Crystal	Space group	System	Functional	Calculated band-gap energy [eV]	expt.
Au2BiScO4	P-3m1	+1.5% biaxial strain in the (0001) plane, other dimensions held	HSE06 hybrid DFT	2.20	-
In6Te3SeS2	-	freestanding sheet	DFT-LDA	1.25	-
Ge2SbAlTe5	P3m1	-1% biaxial strain in the (0001) plane	rev-vdW-DF2	0.00	-
ordered NiSn0.75Si0.25	Pm	+3% (010) biaxial strain, out-of-plane dimension fixed	WC	0.00	-
GeSi2N4	Pm	uniaxially strained by +0.8% along [001]	GGA-PBEsol	3.63	-
InScAl2N4	P3m1	-	GGA-PBE	1.62	-
NbNO	C2/m	-	PBE0@PBE	3.66	NbNO (P21/c): band gap 2.1 eV (film)
YLuSi2O7	C2	-	HSE06@PBE	6.80	-
W2SSe2Te	P3m1	P3m1-ordered, unlike-pair fraction 0%	HSE06 hybrid DFT	1.12	-
InI	Cmcm	at p = 1.5 GPa	HSE06@PBE	1.31	-
ordered Si0.5Ge0.25Sn0.25	Cm	uniaxially strained by +1% along [100]	GGA-PBEsol	0.00	-
HfZr2TiO8	Pm	-	TPSS	3.10	-
ordered AlP0.5As0.5	P-4m2	-	PBE0	2.63	-
HgZn3S3Se	P3m1	-	r2SCAN meta-GGA	0.61	-
In3Al3N4P2	P3m1	at p = 9 GPa	MS2	0.00	-
Sc2InAlN4	Cmmm	-	HSEsol	2.01	-